Simulation summary

Q: What does GGA-PBEsol give for intermetallic Ti₄CoCu (space group #123)?
A: The magnetic moment per atom is 0.04 μB per atom.

Q: What does HSE06 give for Mn2O3 (space group Ia-3)?
A: The maximum local spin moment is 3.614 Bohr magnetons.
In experiments on Mn2O3 (Pbca), the ordered moment is 4.2 μB (for Mn, 2 K, neutron powder diffraction).

Q: What does PET-OMAD-S (machine-learned potential) give for Pb₅CdSeTe₅ (space group #156)?
A: The VRH shear modulus G is 15.43 GPa, the E_VRH is 41.34 GPa, the single-crystal elastic constant C11 is 58.61 GPa, the single-crystal elastic constant C12 is 33.50 GPa, the single-crystal elastic constant C13 is 36.24 GPa and the single-crystal elastic constant C33 is 56.63 GPa.

Task: estimate the r²SCAN result for tantalum molybdenum nitride (TaMoN) (space group #129) (under uniaxial strain of -1% in the [001] direction).
Answer: near-Fermi-level density of states (DOS, window half-width ≈ 0.2 eV) 0.264 states/eV per atom, strain-induced change in total energy 1.847 meV per atom and uniaxial tensile stress (negative in compression) -4.565 GPa

Task: estimate the r²SCAN result for intermetallic Ir₂AgZn₅ (space group #139) (under uniaxial strain of +0.5% in the [100] direction).
Answer: near-Fermi-level density of states (DOS, window half-width ≈ 0.2 eV) 0.385 states/eV per atom, strain-induced change in total energy 0.244 meV per atom and uniaxial tensile stress (negative in compression) 0.845 GPa

Q: What does r²SCAN give for LaNiRhSn2 (space group P4/nmm) (-4.5% biaxial strain in the (001) plane, other dimensions held)?
A: The average nearest-neighbour interatomic distance is 2.649 Å, the min. Sn–1NN distance is 2.452 Å and the longest center-to-vertex distance in the Sn coordination polyhedron is 2.574 Å.

Task: estimate the PET-MAD-S 1.6 (machine-learned potential) result for InGaAsSb (space group P4/mmm).
Answer: bulk modulus 59 GPa

Task: estimate the MGGAC result for hafnium molybdenum chromium nitride (HfMo₂CrN₄) (space group #187) (P6̄m2 chemical order, 14% hetero-pairs).
Answer: magnetic moment per atom 0.35 μB per atom